Q: What does GFN1-xTB (tight binding) give for Ga$_5$SbAs$_6$ (P3m1)?
A: The atomic volume is 24.9 Å³ per atom.

In the lab, Li2AuBi (F-43m) shows a volume of 18.38 Å³/atom (diffraction).
Task: estimate the RPBE result for Li$_2$AuBi (Fm-3m).
Answer: atomic volume 19.3 Å³ per atom

Task: estimate the DFT (LDA) result for ZnSn$_3$O$_4$ (P4mm).
Answer: atomic volume 16.3 Å³ per atom

Task: estimate the DFT-PBEsol result for Pb$_3$Si$_5$ (Pmm2).
Answer: electronic density of states near the Fermi level (within about 0.2 eV) 0.277 states/eV per atom

Task: estimate the DFT-r2SCAN result for CoZnO$_2$ (Cm) (-2.25% equibiaxial strain in (001)).
Answer: magnetization M 0.00 μB per atom

Task: estimate the rev-vdW-DF2 result for BAs (Fmm2) (remark: doubtful).
Answer: cell length b 7.574 Å

Q: What does DFT-PBEsol give for Nd$_2$Au$_2$GaBi (P-6m2) (remark: doubtful)?
A: The DOS(E$_F$) is 3.000 states/eV per atom.

Q: What does TPSS give for Ag$_2$Te (Cmce)?
A: The electronic density of states near the Fermi level (within about 0.2 eV) is 0.095 states/eV per atom.

Q: What does PET-OMat-S (machine-learned potential) give for VTiCoSi$_2$ (I-4m2) (remark: without LO-TO splitting)?
A: The top zone-centre optical mode is 572 cm-1.

Task: estimate the GFN1-xTB (tight binding) result for GeBi$_4$Te$_7$ (P-3m1) (at a pressure of 2 GPa).
Answer: minimum optical phonon frequency ω$_{min}$ at the Γ point (imaginary modes negative) -145.9 cm-1

Task: estimate the DFT (LDA) result for Cu$_6$Ir$_3$Pt (P-6m2) (at a pressure of 2 GPa).
Answer: electronic density of states near the Fermi level (within about 0.2 eV) 0.880 states/eV per atom

Task: estimate the PET-OMAD-S (machine-learned potential) result for NbZrSi2O8 (I-4m2) (-1.5% biaxial strain in the (110) plane).
Answer: atomic volume 10.6 Å³ per atom

Q: What does DFT-PBEsol give for Zn$_2$GeSiN$_4$ (Pc) (+3% equibiaxial strain in (010))?
A: The maximum first-shell Zn–neighbour separation r$_{max}$ is 2.096 Å and the out-of-plane strain normal to (010) is -1.820 %.

Task: estimate the HSE06@PBE result for ordered Si$_{0.5}$Ge$_{2.5}$N$_4$ (Pm) (-1.5% equibiaxial strain in (001)).
Answer: theoretical band gap 4.18 eV

Task: estimate the PBE+U result for CsHgNiF6 (Imma).
Answer: largest local spin magnetic moment μ$_{spin}$ 2.290 μB

Task: estimate the DFT-PBEsol result for PdCoSi (P-62m).
Answer: electronic density of states near the Fermi level (within about 0.2 eV) 0.858 states/eV per atom, spin polarization near E$_F$ -34.79 % and largest local spin magnetic moment μ$_{spin}$ 0.423 μB